PET-OMat-S (machine-learned potential) run on rhombohedral ordered SnS0.5Se0.5 (R-3m, No. 166), (11-20) in-plane biaxial strain of -1% finished: volume = 26.1 Å³ per atom
GFN1-xTB (tight binding) run on orthorhombic ordered Si0.5Ge0.5 (Amm2, No. 38), (100) in-plane biaxial strain of -1.2% finished: volume = 22.8 Å³ per atom
DFT (r2SCAN) run on cubic caesium lead iodide finished: volume = 51.2 Å³ per atom [experiment: CsPbI3 (Pnma): volume = 44.39 Å³/atom (293 K, diffraction)]
MACE-MPA-0+D3(BJ) (machine-learned potential) run on AlVO4 (Cmmm) finished: volume = 9.5 Å³ per atom
SevenNet-l3i5 (machine-learned potential) run on tetragonal Mg2Al5 (I4/mmm, No. 139) finished: volume = 18.0 Å³ per atom
DFT (LDA) run on wurtzite magnesium telluride, (0001) in-plane biaxial strain of -4.5% finished: volume = 31.3 Å³ per atom [experiment: unstrained MgTe (P63mc): volume = 33.00 Å³/atom (diffraction)]
PET-OMat-S (machine-learned potential) run on cubic Ba2ZrSnO6 (Fm-3m, No. 225) finished: volume = 14.9 Å³ per atom
PET-OMAD-S (machine-learned potential) run on W5MoN6 (Imm2), +4.5% biaxial strain in the (001) plane finished: volume = 10.6 Å³ per atom